Computed values

With SCAN0, we obtain for ordered MgPbP₁.₅As₀.₅ (C2, #5) (at the lattice parameters of Mg₂Sn₂P₃As) a computed VBM–CBM gap of 1.95 eV. Calculations on Ti₂Si₃C₅ (I4̄m2, #119) with rMS-RPBEl (remark: doubtful) yield a harmonic mean of the directional hole effective masses of 0.694 mₑ. Calculations on Ru₂MoAl₇Co (Cm, #8) with r2SCAN+rVV10 yield a N(E) within ~0.4 eV of E_F of 0.317 states/eV per atom, a spin polarisation of the electronic states near the Fermi level of -22.73 % and a maximum site-projected spin moment of 1.602 μB. Calculations on CoGe2 (P42/mnm) (+3% biaxial strain in the (001) plane, other dimensions held) with r2SCAN+SOC yield a N(E) within ~0.2 eV of E_F of 0.507 states/eV per atom. With rigid-ion Morse (force field), we obtain for Mg₂ZnO₃ (P3̄m1, #164) a C44 of 101.1 GPa, a Poisson's ratio (Voigt–Reuss–Hill average) of 0.251, a longitudinal acoustic velocity (polycrystalline average) of 8.108 km s⁻¹, an aggregate shear-wave velocity V_S of 4.675 km s⁻¹ and a Debye temperature from elastic constants of 733.1 K. With SOGGA11-X, we obtain for CuCdAlS₃ (Cm, #8) a computed direct gap E_g,dir of 4.025 eV. Calculations on YFeB (P4/nmm) (+2% biaxial strain in the (001) plane) with PBEsol (remark: doubtful) yield a net magnetic moment μ of 0.03 μB/atom. With PBEsol, we obtain for ordered VMn₂Ge₀.₅Si₀.₅ (P4/mmm, #123) (P4/mmm-type order, 33% pairs of dissimilar atoms) a V/N of 11.3 Å3/atom. Calculations on FeCo₂Ni₉ (P4/mmm, #123) (pressure: 2 GPa) with HSE06 (remark: doubtful: the cells may be in different spin or electronic states, so their differences needn't come from the stated change) yield a net magnetic moment μ of 1.17 μB/atom. With HSE06, we obtain for Na₂SiN₂ (C2/m, #12) (remark: doubtful) an effective mass of electrons of 0.30 mₑ. With PET-MAD-S 1.6 (machine-learned potential), we obtain for Zr₅Ge₃ (P6₃/mcm, #193) ((0001)-plane biaxial strain: +2%, cell clamped out of plane) a strain energy of 14.48 meV per atom and a mean in-plane normal stress in the tension-positive convention of 5.616 GPa. When Cd2GeO4 (Pnma) is measured, the volume is 13.54 Å³/atom (diffraction). With MACE-MPA-0 (machine-learned potential), we obtain for Cd₂GeO₄ (I4/mmm, #139) a V/N of 12.0 Å3/atom. Calculations on Pt₃Tl₂SeS (R3m, #160) with BLYP yield a computed VBM–CBM gap of 0.00 eV. Calculations on C₁₈H₂₄N₂O₄ (P1̄, #2) (pressure: 2 GPa) with GLLB-SC (remark: doubtful) yield a harmonic mean of the directional hole effective masses of 1.690 mₑ. Calculations on CTe₁₄ (R3̄m, #166) with DD-r2SCANH yield a computed VBM–CBM gap of 1.52 eV. With PBEsol, we obtain for MgHf₄N₅ (I4/m, #87) ([001] axis strained uniaxially by +0.75%) a N(E) within ~0.2 eV of E_F of 0.209 states/eV per atom, a strain energy of 1.048 meV per atom and a uniaxial stress σ (positive in tension) of 4.089 GPa.